{"formula": "Co₂NiSi₆", "sg": "I4/mmm, tetragonal", "case": "-2.4% (001) biaxial strain", "xc": "PBEsol", "V/N [Å³ per atom]": 12.4}
{"formula": "ordered Sn₀.₁₂₅Ge₀.₈₇₅", "sg": "P3m1, trigonal", "case": "biaxially strained by +3% in the (0001) plane, cell otherwise fixed", "xc": "HSE03", "remark": "doubtful: the step to a band edge, which was taken from another method's bands, may not hold here", "computed band gap [eV]": 0.00, "experiment": "Sn0.125Ge0.875 (alloy, Fd-3m): band gap = 0.46 eV (film, 295 K, photoluminescence peak)"}
{"formula": "IrNb", "sg": "P4/mmm", "xc": "PBE", "V/N [Å³ per atom]": 16.1, "experiment": "volume = 15.67 Å³/atom (diffraction)"}
{"formula": "alpha-Ga₄GeO₈", "case": "biaxially strained by +2% in the (010) plane, cell otherwise fixed", "xc": "PBE+D3", "hole effective mass (harmonic mean over directions) [m_e]": 3.037}